We ran DFT (PBEsol) on tetragonal PrRhNiSnSb (space group P4/nmm) and found that its atomic volume is 19.6 Å3/atom.
When monoclinic Nb2Te9 (space group C2/c) is calculated with r2SCAN+D3(BJ), the atomic volume is 32.5 Å3/atom.
We ran r2SCAN meta-GGA on trigonal Pb3SrTa2O9 (space group P-3m1) and found that its atomic volume is 15.8 Å3/atom.
We ran HSE06+D3 on WMoSe4 (space group P-6m2) (P-6m2 order with 50% unlike pairs) and found that its atomic volume is 20.3 Å3/atom.
When monoclinic CdSn5Te6 (space group C2/m) (biaxially strained by +2% in the (001) plane) is calculated with MACE-MPA-0 (machine-learned potential), the atomic volume is 32.6 Å3/atom.
When orthorhombic V2NiRu7Si6 (space group Fmm2) (biaxially strained by -0.75% in the (001) plane) is calculated with DFT (PBEsol), the atomic volume is 12.3 Å3/atom.
When monoclinic C6H4ClNO (space group P21) (at 0.5 GPa) is calculated with r2SCAN+D3(BJ), the atomic volume is 10.7 Å3/atom.
We ran DFT (PBEsol) on cubic perovskite BaNbO3 (space group Pm-3m) (biaxially strained by +1% in the (110) plane) and found that its atomic volume is 13.7 Å3/atom. Experiment gives unstrained BaNbO3 (Pm-3m) a volume of 13.18 Å³/atom (diffraction).
We ran SevenNet-0 (machine-learned potential) on CaAg2Si2 (space group I4/mmm) (-1.2% biaxial strain in the (100) plane) and found that its atomic volume is 19.3 Å3/atom.
We ran MACE-MPA-0 (machine-learned potential) on trigonal YLuN2 (space group P-3m1) and found that its atomic volume is 14.1 Å3/atom.
When tetragonal NaAu3ZrTe4 (space group P-42m) (biaxially strained by -3.6% in the (100) plane) is calculated with HSE06 hybrid DFT, the atomic volume is 29.7 Å3/atom.
We ran MACE-MPA-0 (machine-learned potential) on monoclinic Ga4Al2AsSb5 (space group C2) (biaxially strained by -1% in the (001) plane) and found that its atomic volume is 28.4 Å3/atom.
When triclinic ordered MgPbSb0.5P0.5As (space group P1) is calculated with PET-OMAD-S (machine-learned potential), the atomic volume is 29.7 Å3/atom.
We ran DFT (PBEsol) on LaFeSnN (space group P4/nmm) (spins alternating (110) planes) and found that its atomic volume is 17.9 Å3/atom.
When α-TiAu (biaxially strained by +2% in the (001) plane) is calculated with rSCAN, the atomic volume is 17.1 Å3/atom. When unstrained TiAu (Pm-3m) is measured, the volume is 17.23 Å³/atom (diffraction).
When rhombohedral Ga2Al5P4As3 (space group R3m) (biaxially strained by +0.5% in the (10-10) plane) is calculated with DFT (PBEsol), the atomic volume is 21.6 Å3/atom.
We ran DFT (PBEsol) on rhombohedral CuCdZn5O7 (space group R3m) and found that its atomic volume is 12.3 Å3/atom.
We ran MACE-MPA-0+D3(BJ) (machine-learned potential) on rhombohedral ordered Hg0.2Zn0.8Se0.8Te0.2 (space group R3m) and found that its atomic volume is 24.9 Å3/atom.
When monoclinic ordered Ga0.375Al0.625P0.125As0.875 (space group Pm) (uniaxial strain ε = +0.8% along [001]) is calculated with GFN1-xTB (tight binding), the atomic volume is 22.4 Å3/atom.
When tetragonal ordered CuIn0.5Ga0.5S2 (space group I-42m) (at 3 GPa) is calculated with DFT (PBEsol), the atomic volume is 18.8 Å3/atom.
We ran DFT (PBEsol) on tetragonal Li2O (space group P42/mnm) and found that its atomic volume is 9.4 Å3/atom. In experiments on Li2O (Fm-3m), the volume is 8.26 Å³/atom (diffraction).
We ran MACE-MPA-0+D3(BJ) (machine-learned potential) on HP1-SiS2 (space group P21/c) (-1.2% uniaxial strain along [001]) and found that its atomic volume is 23.1 Å3/atom. When unstrained SiS2 (I-42d) is measured, the volume is 21.34 Å³/atom (diffraction).
When tetragonal WAu4 (space group I4/m) is calculated with HSE06 hybrid DFT, the atomic volume is 16.9 Å3/atom.
When cubic RuVCoGa (space group F-43m) is calculated with r2SCAN+rVV10, the atomic volume is 12.6 Å3/atom.
When trigonal ordered Ga0.75Al0.25Se0.625S0.375 (space group P3m1) (at 2 GPa) is calculated with HSE06+D3, the atomic volume is 22.3 Å3/atom.
We ran OFR2 on rhombohedral ordered Al0.5Ga0.5 (space group R-3m) (biaxially strained by -0.5% in the (0001) plane) (remark: doubtful: the k-mesh, or the interpolation on it, may be too coarse) and found that its atomic volume is 16.3 Å3/atom.
We ran PET-OMat-S (machine-learned potential) on orthorhombic TaAl2 (space group Pnma) and found that its atomic volume is 16.3 Å3/atom.
When monoclinic In3BN2As2 (space group Cm) is calculated with r2SCAN meta-GGA, the atomic volume is 17.9 Å3/atom.
We ran r2SCAN meta-GGA on monoclinic TiMoFe2As4 (space group Pm) and found that its atomic volume is 15.9 Å3/atom.
When monoclinic H8NC3Cl (space group P21/c) (uniaxial strain ε = +2.4% along [010]) is calculated with DFT (PBEsol), the atomic volume is 9.4 Å3/atom. When unstrained H8NC3Cl (P21/c) is measured, the volume is 9.42 Å³/atom (296 K, diffraction).
We ran PET-OMat-S (machine-learned potential) on hexagonal TlYbSe2 (space group P63/mmc) and found that its atomic volume is 28.7 Å3/atom.
We ran r2SCAN meta-GGA on orthorhombic Ca4AgSnN2 (space group Amm2) (uniaxial strain ε = -1.2% along [001]) and found that its atomic volume is 21.2 Å3/atom.